compound; symmetry; system; experiment; theory; remark; result
Si2CGe; Pmc21; -0.5% biaxial strain in the (100) plane; -; CHGNet 0.3.0 (machine-learned potential); doubtful: it relaxed to a cell whose proportions differ from the given one's by over 8%; "E(ε) − E(0) 0.482 meV/atom; direction-averaged in-plane stress σ_ip (positive for tension) -0.835 GPa"
HfZrPt12In2; I4/mmm, tetragonal; -; -; DFT (PBEsol); -; bulk modulus B_0 238 GPa
RhSeBr; P3m1, trigonal; -; -; DFT (LDA); -; average volume per atom 20.8 Å³ per atom
CuAuInAlTe4; I-4, tetragonal; ε_biax = +1.6% in the (110) plane, all other strains zero; -; hybrid DFT (HSE06); -; "mean nearest-neighbour (NN) spacing 2.679 Å; minimum first-shell distance around Au 2.762 Å; d_max from Au to its first coordination shell 2.770 Å"
DyCuNiGe2; I-4m2, tetragonal; -; -; MACE-MPA-0 (machine-learned potential); -; lowest ω_opt(Γ) (< 0 if imaginary) 56.04 1/cm
Cd2Zn5S7; R3m, rhombohedral; -; -; DFT (PBEsol); -; average volume per atom 20.8 Å³ per atom
CoFe7; Fm-3m, cubic; -; -; r²SCAN+rVV10; -; average volume per atom 11.8 Å³ per atom
InGaAl2N4; C2/m, monoclinic; -; -; DFT (PBEsol); -; effective mass of electrons 0.34 m0
C4H6O2; P21/c, monoclinic; under 3 GPa; -; RS-DDH; -; calculated VBM–CBM gap 8.76 eV
In6N2P3As; P3m1, trigonal; -; -; MACE-MPA-0 (machine-learned potential); -; "elastic stiffness coefficient c44 21.30 GPa; Voigt-Reuss-Hill Poisson ratio ν_VRH 0.333; Vickers hardness (empirical model) 3.896 GPa; longitudinal sound speed in the polycrystalline material 4.415 km s⁻¹; polycrystalline shear wave velocity 2.209 km s⁻¹; Θ_D (elastic) 258.8 K"
Ga2AlN2P; P3m1; -; -; hybrid DFT (HSE06); doubtful: it includes the strain energy of another functional's geometry; E_f -0.51 eV per atom
TiCo4Pt; F-43m; -; -; DFT (PBEsol); -; average volume per atom 11.9 Å³ per atom
molybdenum(III) sulfide (Mo2S3); P21/m, monoclinic; under uniaxial strain of +1.5% in the [010] direction; unstrained Mo2S3 (P21/m): volume 16.48 Å³/atom (diffraction); GFN1-xTB (tight binding); doubtful: it relaxed to a cell whose proportions differ from the given one's by over 8%; average volume per atom 18.9 Å³ per atom
Ti5AgIn4; P4/mmm, tetragonal; -; -; SOGGA; -; electronic DOS in a window of about ±0.2 eV centered on the Fermi energy 0.860 states/eV per atom
CaPbY4O8; F-43m, cubic; -; -; DFT (PBEsol); doubtful; effective mass of electrons 0.66 m0
Co4Rh5Zn; P4/mmm, tetragonal; under uniaxial strain of -1% in the [100] direction; -; PET-OMat-S (machine-learned potential); -; "E(ε) − E(0) 0.860 meV/atom; uniaxial normal stress (compression negative) -2.124 GPa"